Calculated properties

We ran r2SCAN+rVV10, with independent particles on Ga4Se (I4/m) and found that its film's extinction coefficient k at 193 nm is 2.28 and its film's refractive index n at 193 nm is 0.47.

When triclinic O8 Sn1 V3 (P1, #1) is calculated with r2SCAN+U, the density is 5.34 g/cm³ and the energy above competing phases is 32 meV/atom.

When orthorhombic Co1 N3 Nd2 (Immm, #71) (double counting: fixed, bands: r2scan, kelvin: 600) is calculated with r2SCAN+DMFT at 600 K with no U on the anions and a fixed double counting, paramagnetic, with an assumed rate for phonons (remark: with mostly assumed scattering), the paramagnet's resistivity at 600 K by DMFT is 120 μΩ cm.

We ran r2SCAN on orthorhombic Cd1 K2 O2 (Pbcn, #60) and found that its lattice thermal conductivity in its best direction at 300 K by the Boltzmann equation in r2SCAN is 2.40 W/(m K).

We ran AMSET without the carriers' screening of phonons (r2SCAN's bands fitted to HSE06's, with spin-orbit coupling) on tetragonal ordered MgSe0.5S0.5 (P-4m2, #115) and found that its mobility of holes at 600 K by AMSET is 3 cm²/(V s), its peak power factor with holes at 600 K by AMSET is 9.0 μW/(cm K²), its Seebeck coefficient with 10¹⁹ holes per cm³ at 600 K by AMSET is 534 μV/K, its peak figure of merit with holes at 600 K for an assumed lattice is 0.41, its mobility of holes at 600 K by AMSET along the second-best axis is 3 cm²/(V s) and its rate at which polar phonons scatter holes in the pure crystal at 600 K is 343.8 per ps.

We ran r2SCAN, of the electrons alone, at long wavelengths on orthorhombic O8 Sn1 Ti3 (Cmmm, #65) and found that its birefringence is 0.226 and its refractive index is 2.468.

When CdZn4Se4S (I-4) (temperature: 300) is calculated with r2SCAN, the lattice thermal conductivity in its best direction at 300 K by the Boltzmann equation in r2SCAN is 7.81 W/(m K), the mean lattice thermal conductivity with one isotope of each element at 300 K by the Boltzmann equation in r2SCAN is 7.80 W/(m K), the share of the heat-carrying phonons' scattering that is by four-phonon collisions at 300 K by the Boltzmann equation in r2SCAN is 12.6 %, the free path beyond which half of the heat is carried at 300 K by the Boltzmann equation in r2SCAN is 196.2 nm, the lattice thermal conductivity along a at 300 K by the Boltzmann equation in r2SCAN is 7.81 W/(m K) and the lattice thermal conductivity along b at 300 K by the Boltzmann equation in r2SCAN is 7.81 W/(m K).

We ran HSE06, of the electrons alone, at long wavelengths on monoclinic Ga2 O7 Si2 (C2/c, #15) and found that its birefringence is 0.050 and its refractive index is 1.699.

When orthorhombic O5 Sc2 Sr2 (Ima2, #46) is calculated with HSE06, the formation energy is -3.30 eV per atom.

We ran r2SCAN on triclinic Cd1 Ge2 O5 (P-1, #2) and found that its electronic permittivity is 3.88, its lowest optical vibration at Γ is 69 cm⁻¹, its highest vibration at Γ, with the longitudinal shift is 869 cm⁻¹ and its mean frequency of the polar vibrations is 154 cm⁻¹.

When orthorhombic Au1 Th3 (Cmcm, #63) is calculated with r2SCAN+rVV10, the magnetic moment is 0.00 μB per atom.

When orthorhombic B2 Ti1 W1 (Amm2, #38) is calculated with r2SCAN, with independent particles, the film's extinction coefficient k at 248 nm is 2.49 and the film's refractive index n at 248 nm is 2.67.

When orthorhombic Cu5 Sn2 (Cmcm, #63) is calculated with r2SCAN, the density is 8.74 g/cm³, the energy above competing phases is 41 meV/atom, the cohesive energy is 3.66 eV/atom and the states at Fermi level is 0.32 per eV per atom.

When hexagonal Ga2 Sr1 (P6/mmm, #191) is calculated with r2SCAN, the width of the hyperbolic range of photon energy is 0.00 eV, the chroma C* is 17, the lightness L* is 72, the redness a* is 13, the yellowness b* is 11 and the least plasma energy over polarisations is 2.72 eV.

We ran HSE06 on trigonal Al2 K2 O7 Sb2 (P-3m1, #164) and found that its calculated least direct gap is 4.82 eV, its calculated band gap with spin-orbit coupling is 4.59 eV, its density is 3.57 g/cm³ and its energy above competing phases is -50 meV/atom.

We ran phonons alone in r2SCAN, at 300 K on hexagonal As1 Ho1 Pt1 (P63/mmc, #194) and found that its mean free path of electrons at 300 K in r2SCAN is 8.6 nm.

When orthorhombic perovskite HoGaO3 is calculated with HSE06 (remark: 4f levels left out), the calculated least direct gap is 5.92 eV.

We ran linear response in r2SCAN on monoclinic Dy2 Hg3 (P21/m, #11) and found that its electron-phonon coupling λ is 0.46.

When tetragonal Ge1 Mg2 P4 Pb1 (I-4, #82) is calculated with AMSET without the carriers' screening of phonons (r2SCAN's bands fitted to HSE06's, with spin-orbit coupling), the mobility of electrons at 900 K by AMSET is 31 cm²/(V s), the peak power factor with electrons at 900 K by AMSET is 15.4 μW/(cm K²), the Seebeck coefficient with 10¹⁹ electrons per cm³ at 900 K by AMSET is -393 μV/K, the peak figure of merit with electrons at 900 K for an assumed lattice is 0.93, the mobility of electrons at 900 K by AMSET along the second-best axis is 31 cm²/(V s) and the rate at which polar phonons scatter electrons in the pure crystal at 900 K is 97.9 per ps.

When the (211) surface of Sc3AuO (I4/mcm) is calculated with r2SCAN+rVV10, the work function is 3.72 eV.

When orthorhombic Hg1 Mg2 Se3 (Cmc21, #36) is calculated with HSEsol (remark: without LO-TO splitting), the highest zone-center phonon is 291 cm⁻¹.

We ran LDA on PtGe2 (Pnnm) and found that its volume is 17.1 Å³ per atom. As measured, PtGe2 (Pnnm) has a volume of 17.39 Å³/atom (diffraction).

We ran HSE06+D3 on AuSeO3 (P-1) and found that its calculated band gap is 2.50 eV.

When tetragonal Al1 Ga1 Mg1 S4 (I-4, #82) is calculated with r2SCAN+rVV10, the density is 2.71 g/cm³, the energy above competing phases is 19 meV/atom and the cohesive energy is 4.22 eV/atom.